Simulation summary

| Crystal | Space group | System | measured | Method | Remark | Volume [Å³ per atom] |
|---|---|---|---|---|---|---|
| Pb2SeTe | Pmc21 | +1.5% biaxial strain in the (100) plane | - | GFN1-xTB (tight binding) | - | 30 |
| hexagonal PdVSi | No. 189 | - | - | PET-OMat-S (machine-learned potential) | not the ground state | 14 |
| Y2HfTiO7 | C2/m | C2/m order with 100% unlike pairs | - | WC | - | 15 |
| GeVCSn | R3m | - | - | rev-vdW-DF2 | - | 18 |
| monoclinic ordered In₀.₁₂₅Ga₀.₇₅Al₀.₁₂₅N | No. 6 | - | - | GFN1-xTB (tight binding) | - | 13 |
| trigonal In₂BSb₃ | No. 164 | +1% biaxial strain in the (11-20) plane | - | DFT-PBEsol | - | 24 |
| tetragonal Ti₃SnS₈ | No. 81 | - | - | DFT-PBEsol | - | 25 |
| monoclinic SiO₂ | No. 5 | - | SiO2 (P3221): volume = 12.54 Å³/atom (diffraction) | PBE+D3 | - | 17 |